1. Pt₇Ni₂ (P-31m, trigonal), under biaxial strain of +2.4% in the (11-20) plane: MEAM (force field) (remark: without LO-TO splitting) highest-frequency Γ mode without LO–TO splitting 179 1/cm
2. TiCu4Al (Cmmm): HSEsol (remark: without LO-TO splitting) highest-frequency Γ mode without LO–TO splitting 318 1/cm
3. PtNiSi₄ (R-3m, rhombohedral): DFT-r2SCAN (remark: without LO-TO splitting) highest-frequency Γ mode without LO–TO splitting 378 1/cm
4. Si₃C₂ (Cm, monoclinic), under biaxial strain of -0.8% in the (001) plane: MEAM (force field) (remark: doubtful: it relaxed to a cell whose proportions differ from the given one's by over 8%; without LO-TO splitting) highest-frequency Γ mode without LO–TO splitting 1461 1/cm
5. BaSrIn (F-43m, cubic): PET-MAD-S 1.6 (machine-learned potential) (remark: without LO-TO splitting) highest-frequency Γ mode without LO–TO splitting 93 1/cm
6. PtNi₂Si₄ (R-3m, rhombohedral): DFT-HSE06 (remark: without LO-TO splitting) highest-frequency Γ mode without LO–TO splitting 389 1/cm
7. Hf₂SnS₂Se₄ (P3m1, trigonal), under biaxial strain of +3% in the (0001) plane: rVV10 (remark: without LO-TO splitting) highest-frequency Γ mode without LO–TO splitting 288 1/cm
8. B2 CoGa, +6.75% shear, axes [001] and [110]: AM05 (remark: without LO-TO splitting) highest-frequency Γ mode without LO–TO splitting 294 1/cm
9. Pb₂Si₃ (C2/m, monoclinic): PET-OMat-S (machine-learned potential) (remark: without LO-TO splitting) highest-frequency Γ mode without LO–TO splitting 446 1/cm
10. LiRhS2 (P-3m1), +3% shear strain between [0001] and [1-100]: r2SCAN+D3(BJ) (remark: without LO-TO splitting) highest-frequency Γ mode without LO–TO splitting 347 1/cm
11. CuIn₂AsTe₂ (I-4m2, tetragonal): PET-OMAD-S (machine-learned potential) (remark: without LO-TO splitting) highest-frequency Γ mode without LO–TO splitting 206 1/cm
12. Zr₂GeC (R-3m, rhombohedral): DFT-PBEsol (remark: without LO-TO splitting) highest-frequency Γ mode without LO–TO splitting 565 1/cm
13. Pd₂PtAu (P4/mmm, tetragonal): EAM (force field) (remark: without LO-TO splitting) highest-frequency Γ mode without LO–TO splitting 179 1/cm
14. NaLaAuAs (F-43m, cubic): DFT-PBEsol (remark: without LO-TO splitting) highest-frequency Γ mode without LO–TO splitting 177 1/cm
15. Zr5Pt3 (P-4m2): DFT-PBEsol (remark: without LO-TO splitting) highest-frequency Γ mode without LO–TO splitting 276 1/cm
16. SnPb2CGe2 (I-4m2): DFT-r2SCAN (remark: without LO-TO splitting) highest-frequency Γ mode without LO–TO splitting 414 1/cm
17. Sn₆S₅Se (P-3m1, trigonal): DFT-r2SCAN (remark: without LO-TO splitting) highest-frequency Γ mode without LO–TO splitting 226 1/cm
18. CaTiCu2 (P4/mmm): DFT-PBEsol (remark: without LO-TO splitting) highest-frequency Γ mode without LO–TO splitting 213 1/cm
19. CsH2I (Pmmn): rVV10 (remark: without LO-TO splitting) highest-frequency Γ mode without LO–TO splitting 4210 1/cm
20. Hf₂Pt₂GeSn (R3m, rhombohedral): PET-MAD-S 1.6 (machine-learned potential) (remark: without LO-TO splitting) highest-frequency Γ mode without LO–TO splitting 188 1/cm
21. SrRhO3 (Imma): PET-OMat-S (machine-learned potential) (remark: without LO-TO splitting) highest-frequency Γ mode without LO–TO splitting 582 1/cm
22. In₄NP₂Sb (P3m1, trigonal): PET-OMat-S (machine-learned potential) (remark: without LO-TO splitting) highest-frequency Γ mode without LO–TO splitting 476 1/cm
23. Ba₂CdWO₆ (I4/m, tetragonal), external pressure of 6 GPa: SevenNet-l3i5 (machine-learned potential) (remark: without LO-TO splitting) highest-frequency Γ mode without LO–TO splitting 809 1/cm [measured: Ba2CdWO6 (Fm-3m) at ambient pressure: highest zone-centre phonon 845 cm⁻¹ (powder, Raman)]
24. CaYPt₂ (P4/mmm, tetragonal), -1.5% [001] uniaxial strain: PET-OMat-S (machine-learned potential) (remark: without LO-TO splitting) highest-frequency Γ mode without LO–TO splitting 229 1/cm